Simulation summary

[DFT (r2SCAN)] ScGaO3 (Pbcn): volume = 11.5 Å³ per atom
[HSEsol] cubic BaZrO3 (remark: without LO-TO splitting): highest zone-center phonon frequency = 519 cm⁻¹ [measured: highest zone-centre phonon = 516 cm⁻¹ (cubic perovskite, single crystal, infrared reflectivity with Kramers-Kronig analysis)]
[hybrid DFT (HSE06)] K2SiS4 (C2/c): theoretical band gap = 3.91 eV
[hybrid DFT (HSE06)] chalcopyrite ZnGeN2, temperature: 300: lattice thermal conductivity along c at 300 K by the Boltzmann equation in HSE06 = 70.48 W/(m K), rise in the lattice thermal conductivity in HSE06 at 300 K with one isotope of each element = 9.6 %
[DFT (r2SCAN)] HfCu3 (Pmmn): mean linear thermal expansion at 300 K in the full quasi-harmonic approximation by r2SCAN = 13.1 10⁻⁶/K, share of the positive part of the expansion at 300 K that modes with a negative Grüneisen parameter cancel, by r2SCAN = 0.00 %, thermal stress on silicon for each kelvin (from the expansion by r2SCAN) = 1.85 MPa/K
[hybrid DFT (HSE06)] Bi2RuTe4 (R-3m): theoretical least direct gap = 0.74 eV
[DFT (r2SCAN)] Sc8O7N (Fm-3m), (211)-oriented surface: surface energy = 1.41 J/m²
[DFT (r2SCAN)] Rh3Sn2Bi (P6/mmm), (0001) surface: surface energy = 1.30 J/m²
[DFT (r2SCAN)] K4ZnGa12P10 (I-43m), (321)-oriented surface (remark: may be polar): surface energy = 0.82 J/m²
[hybrid DFT (HSE06)] PbZnO2 (Pnma): formation energy = -1.20 eV per atom
[DFT (r2SCAN)] LuHfB4 (P6/mmm): net magnetic moment = 0.00 μB per atom
[hybrid DFT (HSE06)] Zn4In3AlP4Te4 (R3m), carriers: both: complexity factor of the holes in HSE06 = 1.2, assured complexity factor of the holes in HSE06 = 1.2, least vertical distance from the holes' band to the next, near its edge, in HSE06 = 0.13 eV, mean mass of the heavier carrier in HSE06 = 0.35 mₑ
[hybrid DFT (HSE06)] SrW6Br6Cl8 (R-3): theoretical band gap = 4.30 eV
[DFT (r2SCAN)] RbPt6Cd6 (Immm): volume = 19.3 Å³ per atom
[a fit to the RPA's screening (on r2SCAN's bands)] Be2GaF7 (R-3): inverse range of the screening = 1.45 Å⁻¹
[HSE06+D3] BaCd2Sb2 (Pnma): formation energy = -0.63 eV per atom
[G0W0@r2SCAN] PdP (P63/mmc): lifetime of electrons at 2 eV by G0W0 = 6.1 fs, inelastic mean free path of electrons at 2 eV by G0W0 = 3.7 nm, inelastic mean free path of electrons at 5 eV by G0W0 = 2.4 nm, lifetime of holes at 2 eV by G0W0 = 7.9 fs, inelastic mean free path of holes at 2 eV by G0W0 = 4.9 nm
[DFT (r2SCAN)] NbW3 (Pm-3n), (221)-oriented surface: work function = 4.18 eV
[AMSET without the carriers' screening of phonons (r2SCAN's bands fitted to HSE06's, with spin-orbit coupling)] KBiTeSe (R3m), temperature: 900, bands: hse06, carriers: holes, doping: 19: mobility of holes at 900 K by AMSET = 1 cm²/(V s), mobility of holes at 900 K by AMSET along the second-best axis = 1 cm²/(V s), share of polar phonons in the pure crystal's scattering of holes at 900 K = 94 %, rate at which polar phonons scatter holes in the pure crystal at 900 K = 790.2 per ps, mobility with 10¹⁹ holes per cm³ at 900 K by AMSET = 1 cm²/(V s), conductivity with 10¹⁹ holes per cm³ at 900 K by AMSET = 1 S/cm
[DFT (r2SCAN)] HgSe2 (P3121): formation energy = -0.13 eV per atom
[hybrid DFT (HSE06)] β-Al2TiO5 (Cmcm): theoretical band gap = 4.84 eV
[DFT (r2SCAN)] Hf2V3Si (R-3m): formation energy = -0.32 eV per atom
[r2SCAN+rVV10] beta-SnS (Cmcm): theoretical least direct gap = 0.91 eV [measured: SnS (Pnma): smallest direct gap = 1.23 eV (20 K, photoreflectance)]
[r2SCAN+U+rVV10] CaCuO2 (Cmcm): volume = 12.3 Å³ per atom
[r2SCAN+rVV10] Cs4Te2Se3S (P1), (1-11)-oriented surface: surface energy = 0.28 J/m²
[r2SCAN+U] ZnFeO2 (Pmc21): formation energy = -1.53 eV per atom
[r2SCANh] Y2Sc2Te2Se3S2 (P-1): formation energy = -1.86 eV per atom
[r2SCAN+rVV10] MgSi2B2 (P-3m1): energy above competing phases = 93 meV/atom, states at Fermi level = 0.04 per eV per atom
[r2SCAN+rVV10] W4Se5S3 (R3m): lowest optical vibration = 110 cm⁻¹, highest vibration at Γ, with the longitudinal shift = 410 cm⁻¹
[DFT (PBEsol)] Ca3InO4 (Pm-3m), wavelength: 633, thickness: 10: contrast of the reflectance between polarisations at 633 nm = 0 points, mean absorption of a small sphere in water from 400 to 700 nm = 5.2 μm² per μm³, mean absorption of a small sphere in water from 700 to 1350 nm = 26.1 μm² per μm³, mean ε2 of the transitions between bands from 800 to 2500 nm = 0.0
[DFT (r2SCAN)] Ta2MoN3 (P-62m), (21-30)-oriented surface: surface energy = 2.49 J/m²
[hybrid DFT (HSE06)] Mg3Ga2Sb2TeSe2 (Imm2): theoretical least direct gap = 1.69 eV